Within r²SCAN, CuLaSrO4 in Cmmm, orthorhombic (-0.8% biaxial strain in the (001) plane) is found to have a lattice parameter a of 5.376 Å, a lattice constant b of 12.50 Å, a lattice parameter c of 5.446 Å, a ρ_calc of 6.428 g/cm³, an average nearest-neighbor distance ⟨d_NN⟩ of 2.103 Å and a shortest La nearest-neighbour distance of 2.333 Å.

Within r²SCAN, niobium phosphide in I4_1md, tetragonal is found to have a K_0 of 195 GPa. In experiments on it, the bulk modulus is 207 GPa (synchrotron XRD in a diamond anvil cell).

antiperovskite La3InN in Pm-3m was studied in r²SCAN (remark: without LO-TO splitting), where its top zone-centre optical mode equals 294 1/cm.

ScP in P63/mmc was studied in PBE (remark: doubtful: it includes the strain energy of another functional's geometry), where its ΔH_f equals -1.46 eV per atom. Experiment gives ScP (Fm-3m) a formation enthalpy of -343 kJ/mol (298 K, Knudsen effusion at 1767-2209 K).

Au in Im-3m was studied in r²SCAN, where its Fermi-surface average of v_F equals 14.64 10⁵ m/s, its C11 equals 144.4 GPa, its C12 equals 154.2 GPa and its C44 equals 54.89 GPa.

Within PBE, Sc2Ni2Sn in P4/mbm (+1.5% uniaxial strain along [001], other dimensions held) is found to have a theoretical E_gap of 0.00 eV.

SbTiNbO6 in P-1, triclinic was studied in PET-MAD-S 1.6 (machine-learned potential), where its volume per atom equals 12.3 Å^3/atom.

Within PBEsol, LaSc2S4Cl in P4/mmm (remark: without LO-TO splitting) is found to have a top zone-centre optical mode of 338 1/cm.

TiZrCaSrO6 in P4_2/m, tetragonal was studied in MACE-MPA-0 (machine-learned potential), where its volume per atom equals 13.0 Å^3/atom.

GeSSe in P3m1, trigonal was studied in PBE+D3(BJ), where its softest optical mode frequency at q = 0 (negative if unstable) equals 147.5 1/cm.

Ti2HfCN2 in I4mm, tetragonal was studied in MACE-MPA-0 (machine-learned potential), where its C44 equals 163.0 GPa, its ν (Hill average) equals 0.235, its polycrystalline longitudinal elastic wave velocity v_l equals 7.923 km s⁻¹, its polycrystalline transverse sound velocity equals 4.665 km s⁻¹ and its elastic Debye temperature θ_D equals 700.9 K.

L12 MnZn3 in Pm-3m (on the lattice of TiZn3) was studied in PBE, where its density of states N(E) averaged over approximately E_F ± 0.2 eV equals 0.612 states/eV per atom, its Fermi-surface average of v_F equals 5.298 10⁵ m/s, its spin polarisation in the vicinity of the Fermi level equals -43.36 % and its maximum site-projected spin moment equals 3.157 μ_B. As measured, unstrained MnZn3 (α) has an ordered moment of 2.5 μB (for Mn, neutron diffraction).

Within RPBE, Pd3Co3Fe2 in P-4m2, tetragonal is found to have a volume per atom of 13.3 Å^3/atom.

zinc silicon nitride in R3m, rhombohedral (-1% biaxial strain in the (0001) plane) was studied in HSE06@PBE, where its theoretical E_gap equals 2.13 eV.

B1 vanadium carbide was studied in PBEsol, where its volume per atom equals 8.8 Å^3/atom. As measured, it has a volume of 9.14 Å³/atom (diffraction).

Within r²SCAN, NbLuC2 in R-3m, rhombohedral (remark: doubtful: it includes the strain energy of another functional's geometry) is found to have a ΔH_f of -0.74 eV per atom.

TiWSe2Te2 in P3m1, trigonal was studied in rev-vdW-DF2, where its lattice parameter a equals 3.492 Å, its lattice parameter c equals 13.43 Å, its ρ_calc equals 7.550 g/cm³ and its average nearest-neighbor distance ⟨d_NN⟩ equals 2.624 Å.

GeSi3O8 in C2/m, monoclinic (+0.75% biaxial strain in the (010) plane) was studied in HSE06, where its theoretical direct band gap equals 5.494 eV.

A 2D slab of gallium triiodide (on the lattice of InI3) was studied in PBE, where its ionization potential (IP) equals 6.47 eV.

Within PET-MAD-S 1.6 (machine-learned potential), Ag2MgGeTe4 in I-4, tetragonal is found to have a softest optical mode frequency at q = 0 (negative if unstable) of 28.09 1/cm.

Within r²SCAN, InAl3C3 in P-6m2 is found to have a theoretical E_gap of 0.00 eV.

Within PBE, W2VTi in P2/m, monoclinic is found to have a volume per atom of 15.5 Å^3/atom.

Al10CoTa in R-3, rhombohedral (-0.8% biaxial strain in the (0001) plane) was studied in PBEsol, where its volume per atom equals 15.0 Å^3/atom.

Within GLLB-SC, W2SSeTe2 in P3m1, trigonal (at 0.5 GPa) is found to have a direction-averaged hole mass m_h (harmonic mean) of 0.956 m_0.